Simulation summary

InGaTe2 (P63mc)
functional: PBE+D3(BJ)
frequency of the lowest Γ-point optical mode (negative values denote imaginary frequencies): 18.81 cm^-1

β-tridymite silica (P6_3/mmc, no. 194), -0.8% biaxial strain in the (10-10) plane
functional: PBE+D3(BJ)
remark: doubtful
hole effective mass (harmonic mean over directions): 1.794 m₀

Li2Fe3NbO8 (R-3m, no. 166)
functional: WC
remark: not the ground state
magnetization M: 1.02 μ_B/atom

ordered ZnSe0.5Te0.5 (P3m1, no. 156), +2% biaxial strain in the (10-10) plane
functional: GGA-PBE
remark: doubtful: the gap is so narrow that the bands may be inverted
hole effective mass (harmonic mean over directions): 0.156 m₀

Nb3Mo3PtAl (R3, no. 146)
functional: revPBE
formation energy per atom: -0.26 eV per atom

MnFe2Co (R-3m, no. 166), +2% uniaxial strain along [11-20], other dimensions held
functional: GGA-PBE
remark: doubtful
mean nearest-neighbor separation: 2.493 Å
min. Co–1NN distance: 2.499 Å
longest Co bond length in the first coordination shell: 2.544 Å

Sc4InGaN6 (C2/m, no. 12)
functional: LDA
electron effective mass: 0.41 m₀

GaAlO3 (Pm-3m, no. 221)
functional: GGA-PBE
density of states N(E) averaged over approximately EF ± 0.2 eV: 0.456 states/eV per atom

B2 YCu, at 4 GPa
functional: SCAN
density of states N(E) averaged over approximately EF ± 0.2 eV: 0.526 states/eV per atom
average electron speed at the Fermi level: 6.541 10⁵ m/s

manganese diboride (P6/mmm, no. 191)
functional: AM05
density of states N(E) averaged over approximately EF ± 0.4 eV: 0.281 states/eV per atom
maximum local spin moment: 2.124 μB
measured: ordered moment = 2.6 μB (powder, for Mn, neutron diffraction)

PbHgSTe (P3m1, no. 156)
functional: PET-OMat-S (machine-learned potential)
formation energy per atom: -0.15 eV per atom

β-molybdenum disilicide, +2.4% uniaxial strain along [1-100], other dimensions held
functional: GGA-PBEsol
ΔE vs. the undeformed cell: 9.375 meV/atom
uniaxial stress (tension positive): 9.296 GPa

FePd3B4 (Pm, no. 6)
functional: GGA-PBEsol
average of the 7 shortest interatomic distances from the Pd site: 2.346 Å

Hf3Si3N8 (Pm)
functional: GGA-PBEsol
average of the 4 shortest interatomic distances from the Hf site: 2.020 Å

zinc-blende gallium arsenide, +2% biaxial strain in the (110) plane, other dimensions held
functional: TASK
calculated direct band gap: 1.171 eV
measured: unstrained GaAs (zincblende, F-43m): band gap = 1.4 eV

hexagonal nickel(II) sulfide, +2.4% biaxial strain in the (11-20) plane
functional: LDA
cell volume per atom: 12.5 Å3/atom
measured: unstrained NiS (P63/mmc): volume = 13.71 Å³/atom (300 K, diffraction)